First-principles data

Within rev-vdW-DF2, Pb1 Sn1 Te2 (space group Amm2, #38) is found to have an atomic volume of 32.8 Å3/atom. Al1 Cu2 In1 O4 (space group P2/m, #10) was studied in HSE06, where its theoretical lowest direct bandgap equals 2.666 eV. NbCu2 (space group Fd-3m) was studied in PET-OMat-S (machine-learned potential), where its bulk modulus K equals 158 GPa. C18H18Cl2N2O2 (space group P-1) (-1% biaxial strain in the (010) plane) was studied in rVV10 (remark: doubtful), where its conduction-band effective mass equals 2.52 m_e. Hg1 I4 Nb1 (space group C2/m, #12) was studied in r²SCAN+rVV10, where its DOS within ~0.2 eV of E<sub>F</sub> equals 0.443 states/eV per atom. Al5 In1 N6 (space group P3m1, #156) (-3% biaxial strain parallel to (0001)) was studied in GGA-PBEsol, where its theoretical bandgap equals 1.12 eV. Ni7 Pt5 (space group C222, #21) was studied in EV93, where its net spin moment equals 0.53 Bohr magnetons per atom. Cd5 S2 Se3 Sn1 Te1 (space group Cm, #8) ([010]–[100] shear strain: +1.5%) was studied in GGA-PBEsol, where its theoretical bandgap equals 0.00 eV. Within sX-LDA, ZnGeP2 (space group Aem2) is found to have a median energy of optical transitions of 4.380 eV. Within r²SCAN+rVV10, C<sub>10</sub>H<sub>7</sub>F<sub>2</sub>N<sub>3</sub>O (space group P-1, #2) (external pressure of 2 GPa) (remark: doubtful) is found to have a m<sub>h</sub>* (harmonic average over directions) of 1.842 m_e. Within LDA (VWN), Au1 Mn1 Rh1 (space group P4/nmm, #129) is found to have a net spin moment of 1.18 Bohr magnetons per atom. As measured, MoC (P-6m2) has a formation enthalpy of -8.4 kJ/mol (simple hexagonal, 298 K). WC-type molybdenum monocarbide was studied in MS2, where its formation energy equals -0.09 eV atom⁻¹. Ag2 Ca1 S4 Si1 (space group Pmn2<sub>1</sub>, #31) was studied in r²SCAN, where its m<sub>h</sub>* (harmonic average over directions) equals 1.565 m_e. Hg2 Mg1 Se3 (space group Cc, #9) was studied in GGA-PBEsol (remark: without LO-TO splitting), where its highest Γ-point phonon frequency equals 280 1/cm. Ca6Y2O (space group Fm-3m) was studied in GGA-PBEsol, where its Poisson's ratio (Hill) equals 0.399. Within GGA-PBEsol, CsRbHg4As2 (space group Pmm2) (remark: without LO-TO splitting) is found to have a highest Γ-point phonon frequency of 129 1/cm. Within LDA, Al1 Ba2 Zn7 (space group P-4m2, #115) is found to have a DOS within ~0.2 eV of E<sub>F</sub> of 0.641 states/eV per atom. Within GGA-PBEsol, Al1 In1 S3 (space group P6<sub>3</sub>/mmc, #194) (+2% biaxial strain parallel to (10-10)) is found to have a lattice parameter c of 15.51 Å, a ρ<sub>calc</sub> of 3.802 g/cm³, a mean nearest-neighbor separation of 2.427 Å, a minimum distance from S to its nearest neighbors of 2.261 Å, a longest S–X distance (X = first-shell neighbor) of 2.679 Å and an ε<sub>zz</sub> (z normal to the (10-10) plane) of -2.118 %. Within HSE06, ZrNbTa2Ge2 (space group P4mm) is found to have a theoretical bandgap of 0.00 eV. ordered ScAs<sub>0.5</sub>Sb<sub>0.5</sub> (space group Imma, #74) was studied in r²SCAN, where its ρ<sub>calc</sub> equals 5.164 g/cm³, its mean nearest-neighbor separation equals 2.806 Å, its a-axis length equals 8.029 Å, its lattice parameter b equals 11.38 Å and its lattice parameter c equals 8.069 Å. Within r²SCAN, Ba3NiNb2O9 (space group P-3m1) (-1.5% uniaxial strain along [11-20]) (remark: doubtful) is found to have a m<sub>h</sub>* (harmonic average over directions) of 3.340 m_e. In experiments on MoGe2 (Pnma), the volume is 15.65 Å³/atom (diffraction). molybdenum digermanide (space group P6<sub>2</sub>22, #180) was studied in LDA, where its atomic volume equals 14.5 Å3/atom. B2 O6 Pt1 Sr1 (space group R-3, #148) (-2.4% biaxial strain parallel to (0001)) was studied in Hartree-Fock, where its theoretical bandgap equals 13.56 eV. In experiments on PdTe (P63/mmc), the volume is 21.17 Å³/atom (diffraction). kotulskite (PdTe) (space group P63/mmc) was studied in GGA-PBEsol, where its atomic volume equals 21.0 Å3/atom.